Calculated properties

SeS2 in P-3m1 by rev-vdW-DF2 → density ρ 3.77 g/cm^3, decomposition energy (negative if stable) 206 meV/atom
orthorhombic LaCaBa2Sb3 in Pnma, orthorhombic by r2SCAN+rVV10 → magnetic moment per atom 0.00 Bohr magnetons per atom
trigonal NbTi2NaS6 in P-31m, trigonal by r2SCAN+rVV10 → average volume per atom 20.9 A^3/atom
orthorhombic PbTlBr3 in Cmcm, orthorhombic by r2SCAN+rVV10 → frequency of the lowest-lying optical mode 18 cm-1, frequency of the highest phonon mode 149 cm-1
rock-salt MgS in Fm-3m by PBEsol, Reuss's bound at 300 K → Reuss lower bound on the bulk modulus at T = 300 K from GGA-PBEsol 74 GPa [experimental value: bulk modulus = 78.9 GPa (powder, high-pressure equation of state)]
orthorhombic ZnTi3B4 in Pmmm, orthorhombic by DFT (r2SCAN) → magnetic moment per atom 0.00 Bohr magnetons per atom
tetragonal SnHgTl2S4 in I-42m, tetragonal by r2SCAN+rVV10, averaged at 300 K → mean hole effective mass mh* 0.63 mₑ
orthorhombic AlZn2AgTe4 in Pmn2_1, orthorhombic, temperature: 300, mass of: Al, mass: 114.8 by Boltzmann equation in PET-MAD, on a structure that the potential relaxed and DFT didn't, with Al's mass set to 114.8 → wave-like tunneling fraction of κL at 300 K from the Boltzmann transport equation with a machine learning potential and one element's atomic mass altered 2 %, four-phonon scattering fraction for heat-carrying phonons at 300 K (BTE, MLIP, one element's mass changed) 19 %, Λ50 at 300 K (phonon BTE, MLIP, mass of one element changed) 189.3 nm
monoclinic sodium bismuth titanate (NaBiTi2O6) in Pc, monoclinic by DFT (r2SCAN) → electronic part of the relative permittivity (εel) 5.83, frequency of the lowest-lying optical mode 55 cm-1, top of the phonon spectrum at Γ with the LO–TO correction applied 891 cm-1, maximum refractive index n over all polarization directions 2.49, maximum principal value of the titanium Born effective charge tensor 6.74 e
Ca3Zn6Ga5 in Imm2 by DFT (r2SCAN) → average volume per atom 18.4 A^3/atom
rhombohedral Ag4CaSb2 in R-3m, rhombohedral by DFT (r2SCAN) → magnetic moment per atom 0.00 Bohr magnetons per atom
triclinic As8O11 in P1, triclinic by hybrid DFT (HSE06) → average volume per atom 19.3 A^3/atom
monoclinic TlKO in Cm, monoclinic by DFT (r2SCAN) → density ρ 5.99 g/cm^3, decomposition energy (negative if stable) 32 meV/atom, E_coh 3.00 eV atom⁻¹
cubic Sn3LiSe4 in Pm-3m, cubic by DFT (PBEsol) → logarithmic average phonon frequency ω_log 10.1 meV, clean-limit London penetration depth 69 nm, superconducting coherence length in the clean limit 123 nm, superconducting gap variation over the Fermi surface 23 %, electron–phonon coupling constant times mean square phonon energy 104 meV²
orthorhombic Li2B in Cmcm, orthorhombic by DFT (r2SCAN) → density ρ 1.00 g/cm^3, decomposition energy (negative if stable) 38 meV/atom, E_coh 3.24 eV atom⁻¹, DOS at EF 0.27 per eV per atom
La4H9 in P4/mmm by r2SCAN+rVV10 → largest plasma energy ħω_p along any direction 3.33 eV, plasma frequency spread Δωp (max − min) 2.14 eV